{"formula": "ordered In0.125Al0.875As0.875P0.125", "sg": "Cm, No. 8", "case": "biaxial ε∥ = -1.5%, (100) plane", "xc": "hybrid DFT (HSE06)", "calculated band gap [eV]": 1.86}
{"formula": "Sc5Bi4Se", "sg": "Immm, No. 71", "xc": "PET-MAD-S 1.6 (machine-learned potential)", "E_f [eV/atom]": -1.04}
{"formula": "Ta5WMo6", "sg": "Immm", "xc": "DFT-PBEsol", "lowest Γ-point phonon frequency excluding acoustic modes (imaginary reported as negative) [1/cm]": 118.4}
{"formula": "PtSi", "sg": "P63/mmc", "xc": "LAK", "volume per atom [Å3/atom]": 16.1, "experimental value": "PtSi (Pnma): volume 14.79 Å³/atom (diffraction)"}
{"formula": "Au2Ag2Ga", "sg": "P4/mbm", "case": "-1% uniaxial strain along [110]", "xc": "DFT-PBEsol", "power reflection coefficient at 589 nm [%]": 76.47, "refractive index at 589 nm": 1.103, "imaginary refractive index (589 nm)": 3.786, "refractive index at 193 nm": 1.221, "imaginary refractive index (193 nm)": 1.430}
{"formula": "Hg3Zn3S2Se4", "sg": "P3m1", "xc": "Stillinger-Weber (force field)", "volume per atom [Å3/atom]": 24.4}
{"formula": "AuCu2Ag", "sg": "P4/mmm, No. 123", "xc": "RPA@r2SCAN", "remark": "doubtful: it includes the strain energy of another functional's geometry", "E_f [eV/atom]": -0.02}
{"formula": "lead hafnium oxide", "sg": "Amm2, No. 38", "xc": "hybrid DFT (HSE06)", "calculated minimum direct band gap [eV]": 3.946, "experimental value": "PbHfO3 (perovskite, Pbam): band gap 3.4 eV (optical measurement)"}